Computed values

With r²SCAN+rVV10, we obtain for Gd3InO6 (R-3) a cell volume per atom of 14.9 Å³ per atom. With r²SCAN, we obtain for cubic Cd8Pt4Ca3 (Fm-3m, #225) a cell volume per atom of 20.7 Å³ per atom. In experiments on it, the volume is 20.55 Å³/atom (293 K, diffraction). Calculations on monoclinic Ge2Se3 (P2_1/c, #14) with optB86b-vdW yield a cell volume per atom of 25.6 Å³ per atom. Calculations on tetragonal Ni4DyP2 (P4_2/mnm, #136) with r²SCAN yield a cell volume per atom of 12.7 Å³ per atom. With r²SCAN, we obtain for Gd2Ti2O5Te2 (I4/mmm) a cell volume per atom of 18.6 Å³ per atom. With r²SCAN, we obtain for LiNd2OsO6 (P21/c) a cell volume per atom of 12.1 Å³ per atom. With r²SCAN0, we obtain for monoclinic Al4CdO7 (C2/c, #15) a cell volume per atom of 12.0 Å³ per atom. Calculations on rock salt YTe with r²SCAN+rVV10 yield a cell volume per atom of 28.9 Å³ per atom. Measurements on it find a volume of 28.30 Å³/atom (diffraction). With r²SCAN+rVV10, we obtain for monoclinic MgNa2GeTe4 (C2, #5) a cell volume per atom of 31.4 Å³ per atom. With rev-vdW-DF2, we obtain for rhombohedral ZrSnB2O6 (R-3, #148) a cell volume per atom of 12.2 Å³ per atom. Calculations on tetragonal CrGaTeO6 (P4_2nm, #102) with r²SCAN yield a cell volume per atom of 10.4 Å³ per atom. With GGA-PBEsol, we obtain for BaPdSi3 (I4mm) a cell volume per atom of 19.3 Å³ per atom. Calculations on orthorhombic Lu2NaF7 (Cmm2, #35) with r²SCAN yield a cell volume per atom of 16.6 Å³ per atom. With r²SCAN, we obtain for monoclinic BaP3 (C2/m, #12) a cell volume per atom of 25.0 Å³ per atom. With HSE, we obtain for HgCd3S4 (P-43m) a cell volume per atom of 25.6 Å³ per atom. Calculations on tetragonal CoFe3 (P4/mmm, #123) with r²SCAN yield a cell volume per atom of 11.5 Å³ per atom. With r²SCAN, we obtain for orthorhombic RuNbSi (Ima2, #46) a cell volume per atom of 14.6 Å³ per atom. Calculations on tetragonal InPd6Nb (P4/mmm, #123) with r²SCAN yield a cell volume per atom of 15.6 Å³ per atom. With GGA-PBEsol, we obtain for rhombohedral Al7Au3Ho (R-3c, #167) a cell volume per atom of 17.6 Å³ per atom. As measured, it has a volume of 17.58 Å³/atom (diffraction). With r²SCAN, we obtain for monoclinic OsZr5 (C2/m, #12) a cell volume per atom of 21.2 Å³ per atom. With r²SCAN, we obtain for delta′-SrSiO3 a cell volume per atom of 13.7 Å³ per atom. Experimentally, SrSiO3 (C2/c) has a volume of 14.92 Å³/atom (293 K, diffraction). With r²SCAN+rVV10, we obtain for orthorhombic BaS3 (Aea2, #41) a cell volume per atom of 27.8 Å³ per atom. Experiment gives BaS3 (P21212) a volume of 24.16 Å³/atom (diffraction). With r²SCAN, we obtain for Zn4SeS3 (P-43m) a cell volume per atom of 20.3 Å³ per atom. With r²SCAN, we obtain for rhombohedral Co15Fe2Y2 (R-3m, #166) a cell volume per atom of 12.7 Å³ per atom.